Within hybrid DFT (HSE06), KNa₂PO₄ (I4̄2m, tetragonal) is found to have a calculated energy gap of 6.08 eV. Within evGW0@PBEsol, PbBr3 (C2/m) (+1.12% shear strain between [100] and [010]) is found to have a calculated energy gap of 3.46 eV. LaGeNO₂ (Imma, orthorhombic) was studied in DD-r2SCANH, where its calculated energy gap equals 2.35 eV. Within LAK, full-Heusler Co₂FeSi is found to have a calculated energy gap of 0.00 eV. BN (F-43m) (+1.5% shear strain between [110] and [001]) was studied in hybrid DFT (HSE06), where its calculated energy gap equals 5.88 eV. Measurements on unstrained BN (zincblende, F-43m) find a band gap of 6.4 eV (300 K). ordered Ga₀.₇₅Al₀.₂₅N (P4̄3m, cubic) was studied in DD-RSH-CAM, where its calculated energy gap equals 4.09 eV. Measurements on Ga0.75Al0.25N (alloy, P63mc) find a band gap of 3.95 eV (film, 106 nm, 300 K, spectroscopic ellipsometry). face-centered cubic Sr was studied in TPSS, where its calculated energy gap equals 0.00 eV. In the lab, it shows a band gap of 0 eV (a metal, no gap). Within hybrid DFT (HSE06), OsGa₃ (P4₂/mnm, tetragonal) (ε_biax = -1.2% in the (001) plane) is found to have a calculated energy gap of 1.18 eV.